Simulation summary

* B1 TaC: PBEsol density of states within about 0.2 eV of the Fermi level 0.311 states/eV per atom, mean Fermi velocity 9.661 10⁵ m/s, shear modulus (Hill average) 230.9 GPa, Young's modulus (Hill average) 566.9 GPa, elastic constant C11 780.8 GPa, elastic constant C12 129.8 GPa [experiment: shear modulus 216 GPa (room-temperature experiment of Brown et al. 1966), Young's modulus 550 GPa, C11 550 GPa (B1, single crystal, neutron data), C12 150 GPa (B1, single crystal, neutron data)]
* ScB3N4 (space group Imm2): rVV10 density of states within about 0.2 eV of the Fermi level 0.116 states/eV per atom
* orthorhombic FeCoPdAu (space group Pmmm): PBE density of states within about 0.2 eV of the Fermi level 0.831 states/eV per atom, mean Fermi velocity 3.157 10⁵ m/s, spin polarisation near the Fermi level -67.93 %, largest spin moment on one atom 3.029 μB
* tetragonal MnCuZnAl (space group P4mm), pressurized to 8 GPa: PBE density of states within about 0.2 eV of the Fermi level 0.426 states/eV per atom, mean Fermi velocity 4.429 10⁵ m/s, spin polarisation near the Fermi level -25.03 %, largest spin moment on one atom 2.357 μB
* tetragonal WSi2 (space group I4/mmm), -0.8% biaxial strain in the (001) plane: PBE density of states within about 0.2 eV of the Fermi level 0.092 states/eV per atom, energy relative to the unstrained cell 2.824 meV/atom, mean in-plane stress, positive in tension -4.156 GPa
* tetragonal RhCoAl2 (space group P4/mmm): PBE density of states within about 0.2 eV of the Fermi level 0.346 states/eV per atom, mean Fermi velocity 3.676 10⁵ m/s, spin polarisation near the Fermi level 25.23 %, largest spin moment on one atom 0.267 μB
* RuNi2Si6 (space group P-3m1): rSCAN density of states within about 0.2 eV of the Fermi level 0.229 states/eV per atom
* tetragonal Zr2Al (space group I4/mcm), (001) plane strained biaxially by +1%: WC density of states within about 0.2 eV of the Fermi level 1.157 states/eV per atom
* orthorhombic V2S5 (space group Cmmm), Cmmm starting structure: r²SCAN density of states within about 0.2 eV of the Fermi level 0.410 states/eV per atom, spin polarisation near the Fermi level 64.12 %, largest spin moment on one atom 1.134 μB
* hexagonal TaNbC2 (space group P-6m2): WC density of states within about 0.2 eV of the Fermi level 0.447 states/eV per atom, mean Fermi velocity 5.935 10⁵ m/s
* WTe2, 2D sheet, -0.75% in-plane biaxial strain: PBEsol density of states within about 0.2 eV of the Fermi level 0.177 states/eV per atom, energy relative to the unstrained cell 2.002 meV/atom, mean in-plane stress, positive in tension -1.090 N/m
* hexagonal PtAg (space group P-6m2), +0.75% uniaxial strain parallel to [0001]: WC density of states within about 0.2 eV of the Fermi level 0.398 states/eV per atom, mean Fermi velocity 8.634 10⁵ m/s, energy relative to the unstrained cell 0.429 meV/atom, uniaxial stress, positive in tension 1.665 GPa